DFT results

PET-OMat-S (machine-learned potential) run on BAl3PSbAs2 in Amm2 (remark: without LO-TO splitting) finished: highest phonon wavenumber at q = 0 (without LO–TO splitting) = 545 cm^-1
Stillinger-Weber (force field) run on zinc-blende ZnS, +2% [111] uniaxial strain, lateral dimensions fixed (remark: without LO-TO splitting) finished: highest phonon wavenumber at q = 0 (without LO–TO splitting) = 466 cm^-1; vs experiment: unstrained ZnS (F-43m): highest zone-centre phonon = 277 cm⁻¹ (Raman scattering at room temperature)
DFT (PBE) run on lithium iodate in P6₃, +2% isotropic strain within the (0001) plane (remark: without LO-TO splitting) finished: highest phonon wavenumber at q = 0 (without LO–TO splitting) = 765 cm^-1; vs experiment: unstrained LiIO3 (P63): highest zone-centre phonon = 848 cm⁻¹ (single crystal, E1 polar mode, Raman)
DFT (PBEsol) run on Al4PSb2As in Pmm2, at 4 GPa (remark: without LO-TO splitting) finished: highest phonon wavenumber at q = 0 (without LO–TO splitting) = 417 cm^-1
EAM (force field) run on Co2NiPt in I4/mmm (remark: without LO-TO splitting) finished: highest phonon wavenumber at q = 0 (without LO–TO splitting) = 280 cm^-1
PET-MAD-S 1.6 (machine-learned potential) run on KAgGeS3 in P21 (remark: without LO-TO splitting) finished: highest phonon wavenumber at q = 0 (without LO–TO splitting) = 419 cm^-1
WC run on wurtzite AlP in P63mc (remark: without LO-TO splitting) finished: highest phonon wavenumber at q = 0 (without LO–TO splitting) = 439 cm^-1
PET-OMat-S (machine-learned potential) run on palladium nickel silicide PdNiSi₄ in R-3m (remark: doubtful: it relaxed to a cell whose proportions differ from the given one's by over 8%; without LO-TO splitting) finished: highest phonon wavenumber at q = 0 (without LO–TO splitting) = 336 cm^-1
SevenNet-l3i5+D3(BJ) (machine-learned potential) run on Al4As3Sb in P3m1 (remark: without LO-TO splitting) finished: highest phonon wavenumber at q = 0 (without LO–TO splitting) = 368 cm^-1
DFT (PBE) run on ordered Hg₀.₅Zn₀.₅Te in R3m (remark: without LO-TO splitting) finished: highest phonon wavenumber at q = 0 (without LO–TO splitting) = 163 cm^-1
RPBE run on BiSbSe₃, sheet (remark: without LO-TO splitting) finished: highest phonon wavenumber at q = 0 (without LO–TO splitting) = 191 cm^-1
r2SCAN+D3(BJ) run on sellaite (magnesium fluoride), -2.4% isotropic strain within the (001) plane (remark: without LO-TO splitting) finished: highest phonon wavenumber at q = 0 (without LO–TO splitting) = 559 cm^-1; vs experiment: unstrained MgF2 (P42/mnm): highest zone-centre phonon = 515 cm⁻¹ (polarized Raman scattering at room temperature)
DFT (PBEsol) run on bismuth, sheet (remark: without LO-TO splitting) finished: highest phonon wavenumber at q = 0 (without LO–TO splitting) = 146 cm^-1
DFT (PBE) run on cristobalite-like boron phosphate, uniaxial strain ε = -1.5% along [110] (remark: without LO-TO splitting) finished: highest phonon wavenumber at q = 0 (without LO–TO splitting) = 1087 cm^-1
PET-OMAD-S (machine-learned potential) run on B2 W₀.₅Mo₀.₅ in Pm-3m (remark: without LO-TO splitting) finished: highest phonon wavenumber at q = 0 (without LO–TO splitting) = 180 cm^-1
SevenNet-l3i5+D3(BJ) (machine-learned potential) run on Ca2TiSiO6 in P4/mmm (remark: without LO-TO splitting) finished: highest phonon wavenumber at q = 0 (without LO–TO splitting) = 860 cm^-1